At the TM level, hexagonal PtCu3(0001) (space group P6_3/mmc) (film thickness 6.3 Å) shows a calculated VBM–CBM gap of 0.00 eV. Measurements on bulk PtCu3 (disordered fcc (A1), Fm-3m) find a band gap of 0 eV (metallic, no gap).
According to HSE06 hybrid DFT, cubic USi3(111) (space group Pm-3m) (film thickness 11.5 Å) has a calculated VBM–CBM gap of 0.00 eV. Measurements on bulk USi3 (cubic, Pm-3m) find a band gap of 0 eV (metallic, no gap).
According to r2SCAN meta-GGA, hexagonal Ca3NiIn3Ge2(10-10) (space group P-62m) (film thickness 6.3 Å) has a calculated VBM–CBM gap of 0.00 eV.
At the HSE06+D3(BJ) level, monoclinic VPt4S3Se7 (space group Cm) shows a calculated VBM–CBM gap of 0.00 eV.
At the r2SCAN meta-GGA level, orthorhombic LuGaO3(100) (film thickness 5.5 Å) shows a calculated VBM–CBM gap of 3.00 eV.
According to HSE12s, orthorhombic MnIrCoSi (space group Imm2) has a calculated VBM–CBM gap of 0.00 eV.
At the HSE06 hybrid DFT level, BaCu2P2 (space group P4/nmm) shows a calculated VBM–CBM gap of 0.00 eV.
According to HSE06 hybrid DFT, monoclinic HgSnS(010) (space group P2_1/m) (film thickness 9.9 Å) has a calculated VBM–CBM gap of 0.34 eV.
At the r2SCAN meta-GGA level, tetragonal AgAlSe2 (space group P-4m2) shows a calculated VBM–CBM gap of 1.30 eV. When AgAlSe2 (I-42d) is measured, the band gap is 2.7 eV (powder, diffuse reflectance).
At the HSE06 hybrid DFT level, the (101) surface of MgHf4Zr5 (space group P4/mmm) (9.3 Å film) shows a calculated VBM–CBM gap of 0.00 eV.
At the HSE06 hybrid DFT level, the (010) surface of Hf5Ga (space group Cmmm) (19.6 Å film) shows a calculated VBM–CBM gap of 0.00 eV.
According to RS-DDH, monoclinic YGa3Al2N6 (space group P2) has a calculated VBM–CBM gap of 3.44 eV.
According to HSE06 hybrid DFT, rhombohedral SrAu3(11-20) (space group R-3m) (film thickness 9.3 Å) has a calculated VBM–CBM gap of 0.00 eV.
At the HISS+SOC level, orthorhombic Hg3S2Se(010) (space group Cmc2_1) (film thickness 3.6 Å) shows a calculated VBM–CBM gap of 2.01 eV.
According to rSCAN, cubic In3S4 (space group Fd-3m) has a calculated VBM–CBM gap of 0.00 eV.
According to HSE06 hybrid DFT, orthorhombic YCuO3(010) (space group Pbcm) (film thickness 6.1 Å) has a calculated VBM–CBM gap of 2.00 eV.